DFT results

Compound	Space group	System	Theory	Remark	Formation energy per atom [eV per atom]	observed
tungsten molybdenum niobium telluride WMo2NbTe8	Pm	-	rSCAN	doubtful: it includes the strain energy of another functional's geometry	-0.27	-
PbSi7C8	R3m	-	PBE	doubtful: it includes the strain energy of another functional's geometry	0.08	-
iron antimonide FeSb	P63/mmc	spins ferromagnetic	r²SCAN	doubtful: it includes the strain energy of another functional's geometry	0.16	FeSb (P63/mmc): formation enthalpy -10 kJ/mol
Ir6GeAs	R-3m	-	LAK	doubtful: it includes the strain energy of another functional's geometry	0.32	-
ThP2C	R-3m	-	r²SCAN	-	-0.07	-
intermetallic Sm6Hf3W4Ni	P63/mmc	-	PBE	-	0.21	-
InB2N3	C2/m	-	r²SCAN	doubtful: it includes the strain energy of another functional's geometry	-0.44	-
ReSTe	P3m1	-	PBE+D3(BJ)	-	-0.07	-
calcium hydride CaH2	P42/mnm	-	PBE+D3(BJ)	doubtful: it includes the strain energy of another functional's geometry	-0.49	CaH2 (orthorhombic, C29 type, Pnma): formation enthalpy -45.1 kcal/mol
Al2CO	P-6m2	-	SevenNet-l3i5 (machine-learned potential)	-	-1.23	-
Ir3PdSiGe3	Pm	-	PBEsol	-	-0.49	-
ordered HgS0.5Se0.5	Cm	-	LDA	doubtful: it includes the strain energy of another functional's geometry	-0.23	-
titanium rhenium selenide TiReSe4	P-6m2	-	PBE+D3(BJ)	-	-0.57	-
ordered MoS1.5Se0.5	Pmm2	-	r2SCAN+rVV10	doubtful: it includes the strain energy of another functional's geometry	-0.97	-
intermetallic TiNbRu2	P4/mmm	-	PBEsol	-	-0.48	-
CGeSi4	P3m1	-	r²SCAN	-	0.35	-
β-Si3N4	-	-	PBEsol	doubtful: it includes the strain energy of another functional's geometry	-1.27	formation enthalpy -828 kJ/mol (powder, 298.15 K, fluorine combustion calorimetry)
Ti2Ta2CN3	Pmm2	-	PBE	-	-1.22	-
TiPd3Al2	P-3m1	-	PET-OMat-S (machine-learned potential)	-	-0.77	-
NbSi4C5	P3m1	-	r²SCAN	-	-0.16	-
HfGe2SiO8	C2	-	RPBE	doubtful: it includes the strain energy of another functional's geometry	-2.10	-
magnesium cadmium zinc selenide Mg3CdZn2Se6	P3m1	-	MACE-MPA-0+D3(BJ) (machine-learned potential)	-	-0.93	-
monoclinic HfO2	-	-	PBE	doubtful: it includes the strain energy of another functional's geometry	-3.62	formation enthalpy -1144.7 kJ/mol (monoclinic, 298 K)
zirconium palladium selenide ZrPdSe4	P2/m	-	rev-vdW-DF2	-	-0.74	-
lead mercury telluride Pb5HgTe6	P-6m2	-	PBE	-	-0.27	-
nickel cobalt silicide NiCo2Si6	P-3m1	-	rev-vdW-DF2	-	-0.45	-
intermetallic Ag2CuSn	P-6m2	-	MS2	doubtful: it includes the strain energy of another functional's geometry	0.15	-
PF4Cl	P4/nmm	-	LDA	-	-2.04	-
calcium platinum oxide CaPt3O6	Cmmm	-	MACE-MPA-0 (machine-learned potential)	-	-1.22	-
TiWAs2	Imm2	-	AM05	doubtful: it includes the strain energy of another functional's geometry	-0.50	-
ordered Hf0.75Zr0.25S0.25Se1.75	-	two-dimensional (2D) nanosheet	PBE	doubtful: it includes the strain energy of another functional's geometry	-1.41	-
Ga3P2As	Imm2	-	PBEsol	doubtful: it includes the strain energy of another functional's geometry	-0.37	-